- AlGaSSe2 [Imm2], 1 + 1 superlattice: PBEsol+D3(BJ) (remark: doubtful: it includes the strain energy of another functional's geometry) enthalpy of formation -0.69 eV atom⁻¹
- Ag2AlGaS4 [P3m1], 2 + 2 superlattice: DFT-HSE06 density ρ 4.896 g/cm3, avg. NN distance rNN 2.429 Å, lattice parameter a 3.547 Å, c lattice constant 27.43 Å, average bond length from Al to its 6 closest atoms 2.429 Å, average bond length from Ga to its 6 closest atoms 2.455 Å
- Ga3Al3N3P2As [P1, no. 1], 2:2 superlattice: SevenNet-0 (machine-learned potential) Hill-averaged shear modulus GH 31.40 GPa, polycrystalline Young's modulus (Hill) 83.21 GPa, polycrystalline Poisson's ratio ν (Hill average) 0.325, theoretical Vickers hardness (Hv, empirical model) 4.742 GPa, longitudinal sound speed in the polycrystalline material 5.468 km/s, aggregate shear-wave velocity VS 2.785 km/s
- Ag2CuNi [Cmm2], 2 + 2 superlattice: DFT-PBEsol enthalpy of formation 0.12 eV atom⁻¹
- VCrN [P31m], 1 + 1 superlattice: DFT-r2SCAN V/N 9.9 A^3/atom
- CoSiGe [P4/mbm], 1 + 1 superlattice: DFT-r2SCAN N(E) within ~0.4 eV of EF 0.370 states/eV per atom
- ordered LaZn0.5Cd0.5Si [Imm2, no. 44], 1:1 superlattice: DFT-r2SCAN average bond length from Cd to its 3 closest atoms 2.590 Å
- L10 PtCo [P4/mmm, no. 123]: DFT-PBEsol N(E) within ~0.4 eV of EF 1.186 states/eV per atom, near-EF spin polarization -52.92 %, highest spin magnetic moment among all atomic sites 1.811 μB; vs experiment: ordered moment 1.7 μB (for Co, on a powder)
- Ti2GaZn3 [R-3m]: DFT-PBEsol calculated energy gap 0.00 eV
- Pd4W [I4/m, no. 87]: DFT-r2SCAN N(E) within ~0.4 eV of EF 0.651 states/eV per atom
- AlGaSnBi2 [P4/mmm], 2 + 2 superlattice: MS-PBEl N(E) within ~0.4 eV of EF 0.515 states/eV per atom
- Ti2Si [P4/nmm, no. 129]: DFT-HSE06 V/N 15.5 A^3/atom
- PtSnZr2 [C2/m, no. 12], 4:4 superlattice: DFT-PBEsol N(E) within ~0.4 eV of EF 0.671 states/eV per atom
- MoTaC2 [P-6m2, no. 187], 4:4 superlattice: DFT-r2SCAN enthalpy of formation -0.23 eV atom⁻¹
- FeCoNi2 [P4/mmm]: DFT-HSE06 enthalpy of formation -0.24 eV atom⁻¹
- SrH2S2, two-dimensional (2D) nanosheet, bilayer, parallel stacking, H over S: r2SCAN+rVV10 electron affinity χ 1.29 eV